Q: What does r²SCAN+D3(BJ) give for AlGa<sub>2</sub>N<sub>3</sub> (P-3m1)?
A: The atomic volume is 15.4 Å3/atom.

Task: estimate the r2SCAN result for RuNi3Ge2Si2 (Amm2).
Answer: atomic volume 12.6 Å3/atom

Task: estimate the PBEsol result for CdMoF6 (R-3) (+0.8% biaxial strain in the (0001) plane).
Answer: atomic volume 15.5 Å3/atom

Experimentally, SiC (R3m) has a volume of 10.33 Å³/atom (diffraction).
Q: What does r²SCAN+D4 give for 27H-SiC (P3m1)?
A: The atomic volume is 10.3 Å3/atom.